Simulation summary

At the r2SCAN level, LaZn4 (Cmcm, orthorhombic) shows a magnetization M of 0.00 Bohr magnetons per atom.

At the r2SCAN level, Fe2AlB2 MAB phase shows a magnetization M of 0.60 Bohr magnetons per atom. Experimentally, it has a saturation moment per atom of 0.5 μB (orthorhombic AlFe2B2 type, powder, SQUID magnetometry).